First-principles data

RuAl3 (C2/c, No. 15) / DFT-PBEsol / average volume per atom: 14.9 Å³/atom
Na2SnAs2 (P-3m1, No. 164) / DFT-r2SCAN / average volume per atom: 24.1 Å³/atom
Lu4SnC2Sb (P-6m2) / DFT-PBEsol / average volume per atom: 19.7 Å³/atom
NiSnF6 (R-3, No. 148), P = 5 GPa / HSEsol / average volume per atom: 11.5 Å³/atom; vs measured: NiSnF6 (R-3) at ambient pressure: volume 13.18 Å³/atom (diffraction)
Ca3SbIBr2 (P4/mmm, No. 123) / DFT-PBEsol / average volume per atom: 32.7 Å³/atom
Ta2MoCO2 (Pm, No. 6) / r²SCAN+D3(BJ) / average volume per atom: 11.5 Å³/atom
CdIn2SiN4 (I-42m, No. 121), P = 15 GPa / mBEEF / average volume per atom: 12.6 Å³/atom
NaCl-type GaN, -1% [001] uniaxial strain / DFT-r2SCAN / average volume per atom: 9.4 Å³/atom; vs measured: unstrained GaN (P63mc): volume 11.52 Å³/atom (diffraction)
CdCN2 (C2/m) / rVV10 / average volume per atom: 13.6 Å³/atom; vs measured: CdCN2 (R-3m): volume 13.10 Å³/atom (diffraction)
NbWSi2C4 (P3m1, No. 156) / BLYP / average volume per atom: 12.5 Å³/atom
MoW3O12 (P1) / DFT-PBEsol / average volume per atom: 13.6 Å³/atom
Rb2AuCl (R-3m) / DFT-r2SCAN / average volume per atom: 39.0 Å³/atom